Calculated properties

## orthorhombic PbCaHf2O6 (Pmm2)
HSE06@PBE results
theoretical band-gap energy: 4.62 eV

## trigonal TiCrC (P3m1)
DFT (PBE) results
formation enthalpy: -0.39 eV per atom

## monoclinic ordered Ga0.25Al0.75P0.5As0.5 (Pm), -1% biaxial strain in the (001) plane
DFT (PBE) results
longest center-to-vertex distance in the P coordination polyhedron: 2.392 Å
strain perpendicular to the (001) plane: 0.596 %

## Mn2AlB2 MAB phase (Cmmm)
DFT (PBEsol) results
lattice parameter a: 2.870 Å
unit-cell edge length b: 11.00 Å
cell length c: 2.798 Å
mass per unit volume: 5.960 g/cm³
mean distance to the closest neighbouring atom: 1.991 Å
measured: a = 2.918, b = 11.038, c = 2.893 Å (orthorhombic Fe2AlB2-type MAB phase, single crystal, on the paper's own axes)

## Ni2GeSi (Pmc21)
PET-OMat-S (machine-learned potential) results
VRH shear modulus G: 56.52 GPa
modulus of elasticity (Hill average): 150.4 GPa

## cubic CdCl2 (Fm-3m)
DFT-LDA results
relative energy vs. the R-3m polymorph: 204.9 meV per atom

## tetragonal ordered PbS0.5Se0.5 (P4/mmm)
DFT-LDA results
V/N: 25.8 Å³/atom

## monoclinic MgCu2CoO4 (Pm)
DFT (PBEsol) results
average of the 4 shortest interatomic distances from the Cu site: 1.960 Å

## tetragonal Ta2Si3C5 (I-4m2), +1.6% biaxial strain in the (001) plane
DFT (PBE) results
near-Fermi-level density of states (DOS, window half-width ≈ 0.2 eV): 0.421 states/eV per atom

## Ge3Si5 (Amm2), -0.8% uniaxial strain along [010]
HSE06@PBE results
theoretical band-gap energy: 0.94 eV

## hexagonal MgSe (P6_3mc)
r²SCAN+D4 results
V/N: 26.0 Å³/atom

## trigonal BAlP2 (P3m1)
DFT (PBE) results
second-order elastic constant C33: 291.3 GPa
second-order elastic constant C44: 56.54 GPa
Voigt-Reuss-Hill Poisson ratio ν_VRH: 0.218
Vickers hardness (empirical model): 10.78 GPa
isotropic aggregate VP: 8.779 km s⁻¹
S-wave velocity of the polycrystalline material: 5.273 km s⁻¹

## cubic AgMnSi (F-43m)
DFT (PBE) results
largest local spin magnetic moment μ_spin: 3.904 μB

## In2AlP2As (Cm), +2% uniaxial strain along [010]
DFT (PBEsol) results
theoretical smallest direct gap: 0.895 eV

## rhombohedral ordered Sn0.25Si0.25Ge0.5 (R3m), -1.2% uniaxial strain along [0001]
DFT (PBEsol) results
near-Fermi-level density of states (DOS, window half-width ≈ 0.2 eV): 0.063 states/eV per atom
strain energy: 1.231 meV per atom
longitudinal stress in uniaxial tension (+) or compression (−): -1.424 GPa

## AgCu3O2 (R-3m)
MACE-MPA-0+D3(BJ) (machine-learned potential) results
second-order elastic constant C44: 1.15 GPa
Voigt-Reuss-Hill Poisson ratio ν_VRH: 0.470
isotropic aggregate VP: 3.869 km s⁻¹
S-wave velocity of the polycrystalline material: 0.914 km s⁻¹
Debye temperature derived from elastic moduli: 129.3 K

## rhombohedral ZrSi3O8 (R3m), at 1 GPa
WC results
V/N: 20.0 Å³/atom

## tetragonal BaTiO3 (P4mm), -3% biaxial strain in the (100) plane
LAK results
theoretical band-gap energy: 2.27 eV
measured: BaTiO3 (P4mm): band gap 3.3 eV (n-type)

## orthorhombic ordered Zr0.25Ti0.75N (Cmmm), +1% uniaxial strain along [100]
r2SCAN meta-GGA results
near-Fermi-level density of states (DOS, window half-width ≈ 0.4 eV): 0.400 states/eV per atom
strain energy: 1.245 meV per atom
longitudinal stress in uniaxial tension (+) or compression (−): 4.142 GPa

## LiCa2LaTi4O12 (I4/mmm)
DFT-LDA results
remark: without LO-TO splitting
highest optical phonon frequency at Γ: 898 cm⁻¹

## rhombohedral SbScSe2Te (R3m)
optB88-vdW results
harmonic average of the effective mass of holes over crystal directions: 0.483 m₀

## rhombohedral FeNiC2O6 (R-3)
vdW-DF-cx results
remark: not the ground state
near-Fermi-level density of states (DOS, window half-width ≈ 0.2 eV): 0.755 states/eV per atom
spin polarization near EF: -41.93 %
largest local spin magnetic moment μ_spin: 3.613 μB

## PtPd3Ni2Si3 (Amm2), +3% uniaxial strain along [100], other dimensions held
PET-OMat-S (machine-learned potential) results
strain energy: 6.961 meV per atom
longitudinal stress in uniaxial tension (+) or compression (−): 5.599 GPa

## tetragonal Zr2Nb3N5 (I4/mmm)
DFT (PBE) results
remark: doubtful: it includes the strain energy of another functional's geometry
formation enthalpy: -1.28 eV per atom